DFT results

Formula & Space group & Case & Functional & Remark & Result & experimental value \\
\hline
(21-31) Er$_{2}$PdSi$_{3}$ surface & P6/mmm, no. 191 & - & r²SCAN & - & specific surface energy 1.51 J m-2 & - \\
Cu$_{6}$LaPd$_{6}$ & Immm, no. 71 & - & r²SCAN & - & D$_{calc}$ 10.15 g/cm³; energy relative to the most stable decomposition products -1 meV per atom; cohesive energy 4.32 eV atom⁻¹; density of states at the Fermi energy 0.29 per eV per atom & - \\
NiSi2 & Fm-3m & (111) surface, no spin & r²SCAN & - & workfunction 4.65 eV & NiSi2 (Fm-3m): work function = 5.03 eV \\
(10-12) CuLaSi surface & P6$_{3}$/mmc, no. 194 & - & PBEsol & - & workfunction 3.41 eV & - \\
(010) orthorhombic CuLa$_{2}$O$_{4}$ surface & - & - & RPBE & - & adsorption energy of intact H$_{2}$ (RPBE) -0.12 eV & - \\
SnTe$_{4}$Zr & Cmc2$_{1}$, no. 36 & - & the study of doping limits (r²SCAN+rVV10, against HSE06's band edges) & - & n-type doping limit (E$_{CBM}$ − E$_{F}$) -0.067 eV; p-type pinning level E$_{pin}$ − E$_{VBM}$ -0.73 eV & - \\
RhMo7Se16 & P1 & - & r²SCAN+rVV10 & the magnetic order is undecided & maximum on-site magnetic moment 0.32 μB; saturation magnetisation μ_0M_s 0.02 T; energy gain of the FM state over the most stable alternative spin configuration 0.0 meV per magnetic atom & - \\
AgNa$_{3}$O$_{2}$ & Ibam, no. 72 & - & r²SCAN & - & bulk modulus B$_{0}$ 58 GPa & - \\
Mn$_{2}$O$_{7}$Y$_{2}$ & Fd-3m, no. 227 & - & r²SCAN+U+rVV10 & - & ΔH$_{f}$ -2.92 eV atom⁻¹ & - \\
Cu$_{2}$Ni$_{3}$Tb & P6/mmm, no. 191 & - & r²SCAN & - & mean atomic volume 13.6 Å³/atom & - \\
BaMn$_{2}$O$_{3}$ & Immm, no. 71 & - & PBEsol & - & theoretical band gap E$_{g}$ 0.76 eV & - \\
(10-11) CInZr$_{2}$ MAX phase surface & - & - & r²SCAN+rVV10 & - & specific surface energy 2.12 J m-2 & - \\
BBaS$_{3}$ & P2$_{1}$/c, no. 14 & - & r²SCAN & - & magnetic moment per atom 0.00 Bohr magnetons per atom & - \\
O$_{4}$SiZn$_{2}$ & Pbca, no. 61 & point defect Cu$_{\mathrm{Si}}$ & the study of a defect (r²SCAN, against HSE06's band edges) & - & defect formation energy at mid-gap under the most favorable growth conditions 3.22 eV & - \\
Ba6Si2O & P21/c & Si on O's site & the study of a defect in DD-RSH-CAM (with r²SCAN's lattice and size correction) & - & deepest defect level from the nearest band edge (DD-RSH-CAM) 0.09 eV & - \\
InPaO4 & I41/amd & - & r²SCAN+rVV10 & - & mean atomic volume 12.3 Å³/atom & - \\
AlScZn$_{11}$ & C2/m, no. 12 & - & RPBE & relaxed again to a volume 8% larger than its try's & DFT-RPBE adsorption energy E$_{ads}$ of Cl -1.51 eV & - \\
MgO$_{3}$Pb & R3c, no. 161 & - & HSE06 & - & mean atomic volume 11.9 Å³/atom & - \\
MnGa2I8 & C2/m & - & r²SCAN+U+rVV10 & - & magnetic moment per atom 0.00 Bohr magnetons per atom & - \\
Na5BaI7 & Cmcm & (001) surface & r²SCAN+rVV10 & - & specific surface energy 0.30 J m-2 & - \\
LaPdIn2 & Cmcm & - & LDA & - & mean atomic volume 22.3 Å³/atom & volume = 23.24 Å³/atom (diffraction) \\
Ca$_{3}$MoO$_{6}$ & P2$_{1}$/c, no. 14 & - & r²SCAN+rVV10 & - & elastic shear modulus 69 GPa; elastic modulus 176 GPa & - \\
SbSnTi & Fddd, no. 70 & - & r²SCAN & - & ΔH$_{f}$ -0.33 eV atom⁻¹ & - \\
K2NiF4-type Ca$_{2}$O$_{4}$Si & - & point defect Be$_{\mathrm{i}}$ & the study of a defect (r²SCAN, against HSE06's band edges) & - & defect formation energy at mid-gap under the most favorable growth conditions 3.09 eV; formation energy of the interstitial with the Fermi level at midgap, referenced to the pure element 2.23 eV & - \\